At the DFT-r2SCAN level, monoclinic Fe2CoPd3 [P2/m, monoclinic] shows a heat of formation of -0.09 eV atom⁻¹.
According to r2SCAN+D3(BJ), trigonal Ti3S5Te [P31m, trigonal] (lattice fixed to that of Hf3S5Te) (remark: doubtful) has a CBM effective mass of 1.34 mₑ.
At the DFT-r2SCAN level, orthorhombic Ta5Rh [Cmmm, orthorhombic] ([100] axis strained uniaxially by +3%) shows an E(ε) − E(0) of 7.238 meV/atom and a uniaxial stress σ (positive in tension) of 4.800 GPa.
According to DFT-r2SCAN, tetragonal NbIr3Al2 [P4/mmm, tetragonal] has a mean density of states in a window of roughly ±0.2 eV centred on EF of 0.273 states/eV per atom, an arithmetic mean of the Voigt and Reuss shear moduli of 145.1 GPa, a VRH Young's modulus of 367.8 GPa, a C11 of 467.0 GPa, a C12 of 144.2 GPa and a C13 of 181.5 GPa.
According to DFT-r2SCAN, hexagonal WN (tungsten mononitride) [P63mc, hexagonal] (biaxial ε∥ = +0.8%, (0001) plane) has a relative change in the (0001) interplanar spacing of -0.542 %.
At the DFT-PBEsol level, tetragonal Ti5TaSb2 [P-4m2, tetragonal] (+2% [001] uniaxial strain, lateral dimensions fixed) (remark: doubtful: the average over energy may be far from the value at the Fermi level itself, and can even change the other way) shows a mean density of states in a window of roughly ±0.2 eV centred on EF of 1.564 states/eV per atom.
At the r2SCAN+D3(BJ) level, triclinic C32H22Br2O2 [P-1, triclinic] shows an atomic volume of 10.2 Å3/atom. In the lab, C32H22Br2O2 (P-1) shows a volume of 10.48 Å³/atom (153 K, diffraction).
At the DFT (LDA) level, Heusler TiCo2Al ([001] axis strained uniaxially by +1%) shows a magnetization M of 0.13 μB/atom. Measurements on unstrained TiCo2Al (Fm-3m) find a saturation moment per atom of 0.1875 μB (5 K, SQUID magnetometry).
At the DFT-HSE06 level, rhombohedral PbSi7C3Ge5 [R3m, rhombohedral] (pressure: 8 GPa) shows an atomic volume of 16.8 Å3/atom.
At the SG4 level, orthorhombic Ba3Ti2O7 [Imm2, orthorhombic] ((010) in-plane biaxial strain of -3%, no out-of-plane cell relaxation) shows an E(ε) − E(0) of 27.02 meV/atom and an average in-plane stress (tensile positive) of -11.25 GPa.
According to DFT-PBEsol, NiAs-type magnesium telluride [P63/mmc, hexagonal] ([1-100] axis strained uniaxially by +0.5%) has a computed lowest direct band-gap energy E_dir of 1.916 eV. Measurements on unstrained MgTe (zincblende, F-43m) find a band gap of 3.4 eV (direct, low temperature).
At the r2SCAN+SOC level, hexagonal Zr3Ti3Sn2Pb [P-62m, hexagonal] shows an atomic volume of 21.1 Å3/atom.
At the DFT-PBEsol level, rhombohedral Pd6BiAs [R-3m, rhombohedral] ([0001] axis strained uniaxially by +0.75%) shows an atomic volume of 16.0 Å3/atom.
At the DFT-PBEsol level, orthorhombic AgIn5 [Cmmm, orthorhombic] (biaxial ε∥ = +1.6%, (100) plane) shows an atomic volume of 23.9 Å3/atom.
At the DFT-r2SCAN level, tetragonal LiSr2AuO4 [P4/mmm, tetragonal] (biaxial ε∥ = +1%, (001) plane) shows a direction-averaged hole mass mh (harmonic mean) of 1.359 mₑ, an E(ε) − E(0) of 2.195 meV/atom and an average in-plane stress (tensile positive) of 2.758 GPa.
According to OFR2, CrPt6In [P4/mmm] has a magnetization M of 0.31 μB/atom.
According to DFT (LDA), NaIrS2 [P-3m1] has an atomic volume of 17.2 Å3/atom.
According to TASK, hexagonal BaAl2In2O7 [P63/m, hexagonal] (pressure: 4.5 GPa) (remark: doubtful) has a direction-averaged hole mass mh (harmonic mean) of 2.021 mₑ.
According to DFT-PBEsol, tetragonal Au2AgSb [P4/mmm, tetragonal] has a bulk elastic modulus of 121 GPa.
According to GW (G0W0 from HSE06), orthorhombic Cd3Zn2Se4Te [Imm2, orthorhombic] has a computed lowest direct band-gap energy E_dir of 1.641 eV.
At the MGGAC level, tetragonal U2PtC2 [I4/mmm, tetragonal] shows a computed band gap of 0.00 eV. Measurements on it find a band gap of 0 eV (tetragonal, a metal, no gap).
At the PET-MAD-S 1.6 (machine-learned potential) level, orthorhombic GeSi6C [Amm2, orthorhombic] ([001] axis strained uniaxially by -0.75%) shows an E(ε) − E(0) of 0.371 meV/atom and a uniaxial stress σ (positive in tension) of -0.915 GPa.
According to r2SCAN+D3(BJ), rhombohedral VN2S6 [R3, rhombohedral] has a heat of formation of 0.06 eV atom⁻¹.
At the MACE-MPA-0 (machine-learned potential) level, cubic TiIr4Cu [F-43m, cubic] shows an arithmetic mean of the Voigt and Reuss shear moduli of 60.20 GPa, a VRH Young's modulus of 165.7 GPa, a C11 of 268.6 GPa, a C12 of 200.6 GPa, a C44 of 88.21 GPa and a Voigt-Reuss-Hill Poisson ratio ν_VRH of 0.376.